1. CoRu$_{3}$ (#194): r²SCAN V/N 12.8 Å3/atom
2. Fe$_{2}$CuGe$_{2}$ (#51): r²SCAN V/N 13.5 Å3/atom; vs experimental value: volume = 13.39 Å³/atom (diffraction)
3. HfMn (#227): r²SCAN V/N 17.5 Å3/atom
4. Cu$_{2}$InBS$_{4}$ (#82): r²SCAN V/N 17.5 Å3/atom
5. Cr7(PO4)6 (P-1): HSE V/N 10.9 Å3/atom
6. Ag$_{2}$BeSiS$_{4}$ (#82): r²SCAN V/N 19.1 Å3/atom
7. GaAlAsP (#160): r²SCAN V/N 21.6 Å3/atom
8. Ca$_{3}$Tc$_{2}$O$_{7}$ (#36): HSE V/N 12.3 Å3/atom
9. Zr$_{6}$Cu$_{7}$Zn$_{16}$ (#225): r²SCAN V/N 14.9 Å3/atom
10. perovskite NdScO$_{3}$: r²SCAN+U V/N 13.0 Å3/atom; vs experimental value: volume = 12.91 Å³/atom (diffraction)
11. Ta6Cu8Be15 (Fm-3m): r²SCAN V/N 10.7 Å3/atom
12. Ga$_{2}$Te$_{3}$ (#9): r²SCAN+rVV10 V/N 31.2 Å3/atom
13. YMoO$_{3}$ (#62): HSE V/N 12.1 Å3/atom
14. Hf$_{2}$MoIr (#225): r²SCAN V/N 17.5 Å3/atom
15. NbCo$_{2}$Pd (#166): r²SCAN V/N 13.2 Å3/atom
16. Cu(IO$_{3}$)$_{2}$ (#11): r²SCAN+U+rVV10 V/N 14.1 Å3/atom